DFT results

r2SCAN gives LaPd2In [P63/mmc] a magnetic moment per atom of 0.00 Bohr magnetons per atom.

r2SCAN predicts that Ca2Y3Ge3 [P63/mcm] has a largest local moment of 0.08 Bohr magnetons, a magnetization of 0.05 T, an absolute spin polarisation at the Fermi level of 38 % and an energy gain of the FM state over the most stable alternative spin configuration of 34 meV per magnetic atom.

r2SCAN gives Ga4Mg4Ba3 [I4/mmm, #139] a volume of 28.4 A^3/atom.

Boltzmann equation in r²SCAN gives CsReO4 [Pnma] (temperature: 300) a r2SCAN Boltzmann-equation mean phonon linewidth relative to frequency at room temperature of 59.6 %.

r²SCAN+rVV10 predicts that Nb4HTe2 [P-4m2] has a volume of 18.9 A^3/atom.

PBEsol gives Os3YB2 [P6/mmm, #191] a magnetic moment per atom of 0.00 Bohr magnetons per atom.

r²SCAN+D4 predicts that WHgO4 [C2/c, #15] (remark: without LO-TO splitting) has a maximum zone-center phonon frequency (no LO-TO splitting) of 939 1/cm. When WHgO4 (C2/c) is measured, the highest zone-centre phonon is 924 cm⁻¹ (powder, Raman scattering at ambient pressure).

vdW-DF-cx gives InBr [Cmcm, #63] a magnetic moment per atom of 0.00 Bohr magnetons per atom.

r2SCAN gives PbBi4Te7 [P-3m1] an electron DOS mass of 0.27 m_e, a lowest eigenvalue of the electron effective-mass tensor at the r2SCAN level of 0.21 m_e, a r²SCAN conduction-band effective mass in the heavy-mass direction of 1.06 m_e, an energy of the next band above the CBM at the same k-point, relative to the CBM of 0.26 eV, a hole DOS mass of 0.18 m_e and a smallest principal effective mass of holes of 0.12 m_e. Experimentally, it has an electron mass of 0.29 m_e (effective carrier mass, strongly degenerate n-type, plasma edge reflectivity).

r2SCAN gives Cu3NiY4Si4 [Pmm2, #25] a solar absorptance of a flat surface of 44 %, a LSPR quality factor −ε′/ε″ (λ = 633 nm) of 0.71, a reflectance at 633 nm of 60 %, a difference in reflectivity between polarization directions at a wavelength of 633 nm of 21 points and a plasma frequency anisotropy ω_p,mid/ω_p,max along the principal axes of 0.91.

r2SCAN gives La2C2S [C2/m, #12] a volume of 20.5 A^3/atom.

r²SCAN+rVV10 predicts that Rb2IO6N [Pc, #7] has an E_compound − E_competing phases of 25 meV per atom.

the Bethe-Salpeter equation (on r²SCAN's bands) gives zabuyelite (Li2CO3) [C2/c] a Bethe-Salpeter binding energy E_b of the first singlet exciton of 3.581 eV and a singlet–triplet exchange splitting of the lowest exciton of 289.3 meV.

TASK predicts that ZnBaO2 [P3_121, #152] has a calculated E_gap of 4.01 eV.

r2SCAN predicts that NbIrB [Pnma] has a heat of formation of -0.64 eV/atom.

r2SCAN gives AlLiCs2F6 [P-3m1, #164] a magnetic moment per atom of 0.00 Bohr magnetons per atom.